First-principles data

FeAu4, film with its surfaces parallel to the (101) planes, ~8 Å thick ({551} of the parent cubic lattice) | DFT-HSE06 | D(E) averaged from about 0.2 eV below to about 0.2 eV above EF 0.282 states/eV per atom | DOS spin polarization near EF -13.71 % | maximum atom-resolved spin moment 3.465 μB
TiRu3Al2, film with its surfaces parallel to the (010) planes, approximately 13 Å thick, {110} in cubic notation, with germanium replacing the outermost aluminum | DFT-HSE06 (remark: doubtful) | work function Φ 4.6 eV
Na2CuCl3 (I4/mmm) | DFT-PBEsol | mean atomic volume 20 Å³ per atom
ScPtCu (I4mm), (100) surface plane, film 6.7 angstroms in thickness | MVS | D(E) averaged from about 0.2 eV below to about 0.2 eV above EF 0.526 states/eV per atom
CdIn2GeAs4 (I-42m) | DFT-HSE06 | calculated smallest direct gap 0.403 eV
CdAs2 (I4_122), gold-for-arsenic substitution, 1 of 16 replaced | r2SCAN+D4 (remark: doubtful: it includes the strain energy of another functional's geometry) | substitution energy E_sub 1.4 eV
AgInTe2 (P3m1) | DFT-PBEsol | mean atomic volume 33 Å³ per atom [lab value: AgInTe2 (I-42d): volume = 33.02 Å³/atom (diffraction)]
SnHfSe3 (P21/m), sheet, 2 layers | r2SCAN+rVV10 | cleaving energy 0.3 J/m2